When Ta2Nb2C3S2 (P-3m1, #164) is calculated with r2SCAN+D4, the bulk modulus is 108 GPa. We ran r2SCAN meta-GGA on Sc3SnN (Pm-3m, #221) and found that its density is 5.06 g/cm3, its energy above the convex hull of competing phases is -10 meV atom⁻¹, its cohesive energy per atom is 5.32 eV per atom and its DOS(EF) is 0.57 per eV per atom. We ran a model fitted to full electron-phonon transport (PBEsol, on bands fitted to HSE06's) on Zn4SiO6 (I-4, #82) (carriers: electrons) and found that its maximum n-type power factor (direction-averaged, from a model fitted to full matrix elements) is 2.5 μW/(cm K²). We ran r2SCAN meta-GGA on Ru3OsSi4 (Im-3m, #229) and found that its magnetization M is 0.0 Bohr magnetons per atom. When ZrTiRu2Ir2Al2 (P-4m2, #115) (temperature: 300, mass of: Ir, mass: 102.9) is calculated with Boltzmann equation in r2SCAN, with Ir's mass set to 102.9, the relative coherence contribution to the lattice thermal conductivity at 300 K (BTE, r2SCAN, one element's mass changed) is 1.00 %, the 4-phonon to total scattering rate ratio τ_4ph⁻¹/τ_tot⁻¹ for heat-carrying modes with one element's mass rescaled (phonon BTE, r2SCAN, 300 K) is 3.0 %, the phonon MFP at 50% κL accumulation at 300 K from the r2SCAN BTE with the atomic mass of one element modified is 47.4 nm, the BTE-calculated LTC along the a axis at 300 K using r2SCAN with one element assigned a different mass is 22.15 W/m·K, the r2SCAN lattice thermal conductivity κ_lat in the b direction at 300 K from the Boltzmann transport equation with one element's mass altered is 22.15 W/m·K and the c-axis lattice thermal conductivity at 300 K from the Boltzmann transport equation in r2SCAN with the atomic mass of one element altered is 22.47 W/m·K. We ran r2SCAN+U on CaV2O4 (P-1, #2) and found that its volume per atom is 12 Å³/atom. When CaV2O4 (Pnma) is measured, the volume is 10.54 Å³/atom (diffraction). We ran HSE06 hybrid DFT on Ag2InAlTe4 (I-4) and found that its calculated minimum direct energy gap is 1.52 eV. We ran the Bethe-Salpeter equation (on r2SCAN's bands, from G0W0's gap) on MoO3 (molybdic anhydride) (P4mm, #99) (gap: G0W0) and found that its calculated excitation energy of the lowest bright exciton (using the G0W0 quasiparticle gap) is 1.70 eV. We ran r2SCAN meta-GGA on CsNbO2F2 (111) (Pc, #7) and found that its E_surf is 0.5 J/m². We ran r2SCAN meta-GGA on tetragonal copper cadmium germanium selenide and found that its phononic thermal conductivity κph parallel to the crystallographic a axis at 300 K from the BTE at the r2SCAN level is 4.31 W/m·K, its phonon thermal conductivity along b at 300 K from r²SCAN Boltzmann transport calculations is 4.31 W/m·K, its κph ∥ c (300 K, BTE, r2SCAN) is 3.85 W/m·K, its mean free path above which phonons carry half of the heat at 300 K (Boltzmann transport, r²SCAN) is 129.9 nm, its average LTC at 300 K excluding isotope scattering, from r2SCAN Boltzmann transport calculations is 4.19 W/m·K and its Γ_4ph/Γ_total of heat-carrying phonons at 300 K (r2SCAN, BTE) is 17.9 %. We ran r2SCAN meta-GGA on BeB2O4 (Pna2_1, #33) and found that its E_form is -2.7 eV per atom. When Pa2CoB10 (Pbam, #55) is calculated with r2SCAN meta-GGA, the magnetization M is 0.0 Bohr magnetons per atom. When WRe2N (P-3m1, #164) is calculated with r2SCAN meta-GGA, the volume per atom is 13 Å³/atom. We ran Boltzmann equation in PET-MAD, on a structure that the potential relaxed and DFT didn't on AuGaO2 (R-3m) (temperature: 300, grain: 50) and found that its average lattice thermal conductivity at 300 K for a grain size of 50 nm (BTE, machine-learning potential) is 10.21 W/m·K. We ran AMSET without the carriers' screening of phonons (r2SCAN's bands fitted to HSE06's, with spin-orbit coupling) on TiRuTe (F-43m, #216) (temperature: 300, bands: hse06, carriers: holes, doping: 19) and found that its p-type carrier mobility at 300 K computed with AMSET is 60 cm²/Vs, its AMSET hole mobility along the second-best axis at 300 K is 60 cm²/Vs, its relative contribution of polar optical phonons to hole scattering in the pure crystal at 300 K is 75 %, its inverse hole lifetime due to polar phonons in the impurity-free crystal at 300 K is 26.3 per ps, its AMSET-calculated mobility at 300 K for a hole concentration of 10¹⁹ cm⁻³ is 45 cm²/Vs and its AMSET electrical conductivity at 300 K for a hole concentration of 10¹⁹ cm⁻³ is 72 S/cm. We ran r2SCAN+rVV10 on Sc2TcCo (111) (Fm-3m, #225) and found that its E_surf is 1.9 J/m². When Li4Cu2Te3 (P-3m1, #164) is calculated with r2SCAN+D4, the volume per atom is 21 Å³/atom. When Ag2TiO3 (silver metatitanate) (P6_3, #173) is calculated with r2SCAN+U, the BTE-calculated LTC along the a axis at 300 K using r2SCAN+U is 2.03 W/m·K, the b-axis κL at 300 K from the phonon BTE with r2SCAN+U is 2.03 W/m·K, the κph ∥ c (300 K, BTE, r2SCAN with Hubbard U) is 1.88 W/m·K, the phonon thermal conductivity κph in the direction where it is highest, from the Boltzmann equation with r2SCAN+U at 300 K is 2.03 W/m·K, the MFP above which phonons contribute half of κL at 300 K from the Boltzmann transport equation with r²SCAN+U is 3.6 nm and the average lattice thermal conductivity of the isotopically pure crystal at 300 K (BTE, r2SCAN+U) is 1.99 W/m·K. We ran r2SCAN meta-GGA on rock-salt thallium monobromide (Fm-3m, #225) and found that its ε_elec from r2SCAN is 4.52. Experimentally, TlBr (Pm-3m) has an electronic permittivity of 5.4 (from n squared). We ran r2SCAN+rVV10 on Ca2PtInGaAs3 (10-12) (P-3m1, #164) (remark: perhaps lowered by a distortion) and found that its E_surf is 0.9 J/m². When Be2GeO4 (I-42d, #122) is calculated with r2SCAN meta-GGA, the mean linear thermal expansion coefficient at 300 K within the full quasi-harmonic approximation (r2SCAN) is 4.1 ppm/K, the degree of cancellation of the positive thermal expansivity contribution by negative-γ phonon modes at T = 300 K (r2SCAN meta-GGA) is 2 % and the ratio of lattice thermal conductivity to coefficient of linear thermal expansion at 300 K (r2SCAN) is 12.43 MW/m. When zinc-blende carborundum is calculated with a fit to the RPA's screening (on r2SCAN's bands), the screening wave vector is 1.43 Å⁻¹. We ran DFT (PBEsol) on Zr3NbN2 (Amm2, #38) and found that its volume per atom is 15 Å³/atom. We ran r2SCAN meta-GGA on MgZnO2 (210) (Pna2_1, #33) and found that its E_surf is 1.3 J/m². When Ca7Ge2Bi2 (R-3m, #166) (temperature: 900, bands: hse06, carriers: holes, doping: 19) is calculated with strained cells' levels (r2SCAN, without spin-orbit coupling), the hole deformation potential is 2.5 eV. We ran DFT (PBEsol) on Li2Fe4B5 (Fmmm, #69) and found that its E_form is -0.1 eV per atom. When MoRu3Si4 (R3, #146) is calculated with r2SCAN meta-GGA, the volume per atom is 13 Å³/atom. We ran a photodiode's simulation (drift-diffusion, with HSE06's gap and carriers and r2SCAN's spectrum) on BaCeN2 (P6_3/mmc, #194) (remark: for evenly absorbed light, since the calculation absorbs none) and found that its photodetector bandwidth is 3.87 GHz and its J_sat is 2636.1 A/cm². When W2OsN (P-6m2, #187) is calculated with r2SCAN meta-GGA, the volume per atom is 13 Å³/atom. We ran r2SCAN+rVV10 on CdGa2SnP4 (I-4, #82) and found that its E_form is -0.3 eV per atom. When PtSnO4 (Pnma, #62) is calculated with HSE06 hybrid DFT, the calculated minimum direct energy gap is 3.15 eV. When BiCuTe2 (P3m1) is calculated with r2SCAN meta-GGA, the E_form is -0.2 eV per atom. Experimentally, BiCuTe2 (phase not stated) has a formation enthalpy of -61.3 kJ/mol (298 K, EMF).